First-principles data

crystal	space group	case	expt.	functional	result
C10H6Cl2AuI4N2	P-1, No. 2	-	-	vdW-DF2	electronic DOS in a window of about ±0.4 eV centered on the Fermi energy 0.112 states/eV per atom
B2GaMn5	I4/mcm, No. 140	-	-	PBEsol	electronic DOS in a window of about ±0.4 eV centered on the Fermi energy 0.855 states/eV per atom; electron spin polarization in an energy window around EF 19.17 %; max. atomic spin moment ms 1.403 μ_B
CCoSc	P42/mmc, No. 131	spins alternating (001) planes	-	r2SCAN-L	electronic DOS in a window of about ±0.4 eV centered on the Fermi energy 0.645 states/eV per atom
Ba4O7Ru2S	C2/m, No. 12	-	-	HSE06	electronic DOS in a window of about ±0.4 eV centered on the Fermi energy 0.216 states/eV per atom
TiCr2AlC2	P63/mmc	at 20 GPa	-	r2SCAN	electronic DOS in a window of about ±0.4 eV centered on the Fermi energy 0.488 states/eV per atom; electron spin polarization in an energy window around EF 34.71 %; max. atomic spin moment ms 1.312 μ_B
RuScTa	Pmmm, No. 47	on the lattice of HfScRu	-	PBEsol	electronic DOS in a window of about ±0.4 eV centered on the Fermi energy 0.812 states/eV per atom
SrAg3	Pnma	-	-	optB88-vdW	electronic DOS in a window of about ±0.4 eV centered on the Fermi energy 0.393 states/eV per atom
Ta2W9Mo	P-3m1	+1.6% biaxial strain in the (11-20) plane, other dimensions held	-	r2SCAN	electronic DOS in a window of about ±0.4 eV centered on the Fermi energy 0.376 states/eV per atom; energy relative to the unstrained structure 16.64 meV/atom; avg. in-plane stress (+ = tension) 10.08 GPa
TiMo2S8	C2/m	on the lattice of ZrMo2S8	-	LDA	electronic DOS in a window of about ±0.4 eV centered on the Fermi energy 0.356 states/eV per atom
IrO4Pb2	P4/mmm, No. 123	on the lattice of Ba2IrO4	-	PBEsol	electronic DOS in a window of about ±0.4 eV centered on the Fermi energy 0.491 states/eV per atom; max. atomic spin moment ms 1.417 μ_B
CoNiSi4	Pmmn, No. 59	-3% biaxial strain in the (100) plane	-	WC	electronic DOS in a window of about ±0.4 eV centered on the Fermi energy 0.198 states/eV per atom; energy relative to the unstrained structure 25.84 meV/atom; avg. in-plane stress (+ = tension) -11.74 GPa
PS5W	C2/c, No. 15	-	-	HSE06	electronic DOS in a window of about ±0.4 eV centered on the Fermi energy 0.261 states/eV per atom
Br2OV	Immm, No. 71	spins ferromagnetic	-	rev-vdW-DF2	electronic DOS in a window of about ±0.4 eV centered on the Fermi energy 0.357 states/eV per atom; electron spin polarization in an energy window around EF 97.31 %; max. atomic spin moment ms 1.070 μ_B
AsHf2Mg2Sb	Cmcm, No. 63	+1% biaxial strain in the (001) plane, other dimensions held	-	r2SCAN-L	electronic DOS in a window of about ±0.4 eV centered on the Fermi energy 0.427 states/eV per atom
NbS7SeW3	P3m1, No. 156	+1.5% biaxial strain in the (0001) plane, other dimensions held	-	optB88-vdW	electronic DOS in a window of about ±0.4 eV centered on the Fermi energy 0.211 states/eV per atom
C6HfSi2Ta3	P3m1, No. 156	-	-	MS-PBEl	electronic DOS in a window of about ±0.4 eV centered on the Fermi energy 0.242 states/eV per atom
As2HfTi2Zr	I4mm, No. 107	-	-	SCAN	electronic DOS in a window of about ±0.4 eV centered on the Fermi energy 0.539 states/eV per atom
Mn2Ir5Rh5	Pmmm	+4.5% shear strain between [010] and [100]	-	LDA	electronic DOS in a window of about ±0.4 eV centered on the Fermi energy 1.083 states/eV per atom; electron spin polarization in an energy window around EF 18.36 %; max. atomic spin moment ms 2.301 μ_B
Ni5PdSe2Te6	R3m, No. 160	at 2 GPa	-	r2SCAN	electronic DOS in a window of about ±0.4 eV centered on the Fermi energy 0.572 states/eV per atom
RuS3Sr	Pnma, No. 62	-	-	r2SCAN	electronic DOS in a window of about ±0.4 eV centered on the Fermi energy 0.537 states/eV per atom; electron spin polarization in an energy window around EF -46.48 %; max. atomic spin moment ms 1.176 μ_B
Mg2MoN3	C2/c, No. 15	-	-	HSE06	electronic DOS in a window of about ±0.4 eV centered on the Fermi energy 0.098 states/eV per atom
orthorhombic NiO3Y	-	-	NiO3Y (monoclinic distorted perovskite, insulating state, P21/c): ordered moment 0.7 μB (powder, for Ni)	r2SCAN	electronic DOS in a window of about ±0.4 eV centered on the Fermi energy 0.127 states/eV per atom; electron spin polarization in an energy window around EF 98.10 %; max. atomic spin moment ms 0.940 μ_B
Mo2O8VW	P2/m, No. 10	-	-	PBEsol	electronic DOS in a window of about ±0.4 eV centered on the Fermi energy 0.479 states/eV per atom
GePd2SiV2	Pmc21, No. 26	on the lattice of Ta2Pd2GeSi	-	r2SCAN+D3(BJ)-ATM	electronic DOS in a window of about ±0.4 eV centered on the Fermi energy 0.733 states/eV per atom; electron spin polarization in an energy window around EF 20.99 %; max. atomic spin moment ms 1.671 μ_B
MnCo2Pt8	C2/m	-3% biaxial strain in the (100) plane	-	rMS-RPBEl	electronic DOS in a window of about ±0.4 eV centered on the Fermi energy 0.849 states/eV per atom; electron spin polarization in an energy window around EF -7.24 %; max. atomic spin moment ms 3.795 μ_B
Bi3MnNi2S6	C2/m, No. 12	-	-	LDA	electronic DOS in a window of about ±0.4 eV centered on the Fermi energy 0.651 states/eV per atom; electron spin polarization in an energy window around EF -21.29 %; max. atomic spin moment ms 2.562 μ_B
MnO8PbSb2	Cmmm, No. 65	on the lattice of MnSnSb2O8	-	r2SCAN+rVV10	electronic DOS in a window of about ±0.4 eV centered on the Fermi energy 0.168 states/eV per atom; electron spin polarization in an energy window around EF 72.00 %; max. atomic spin moment ms 4.043 μ_B
Hf5Se8Zr	P1, No. 1	+1% uniaxial strain along [001]	-	WC	electronic DOS in a window of about ±0.4 eV centered on the Fermi energy 0.515 states/eV per atom
CdMgRh8Sn2Zn4	I4/mmm, No. 139	-	-	PBEsol	electronic DOS in a window of about ±0.4 eV centered on the Fermi energy 0.365 states/eV per atom; isotropic shear modulus μ (Hill approximation) 77.73 GPa; Young's modulus (Voigt–Reuss–Hill average) 204.1 GPa; c11 254.3 GPa; c12 150.3 GPa; c13 143.8 GPa
Fe2RuNi2Cu	C2	spins up-up-down	-	HSE06	electronic DOS in a window of about ±0.4 eV centered on the Fermi energy 0.380 states/eV per atom; electron spin polarization in an energy window around EF -3.33 %; max. atomic spin moment ms 3.376 μ_B
Ga3La2Pd	Fmmm, No. 69	-	-	vdW-DF-C09	electronic DOS in a window of about ±0.4 eV centered on the Fermi energy 0.795 states/eV per atom
Cu8In5Ni	Amm2, No. 38	-	-	r2SCAN+rVV10	electronic DOS in a window of about ±0.4 eV centered on the Fermi energy 0.276 states/eV per atom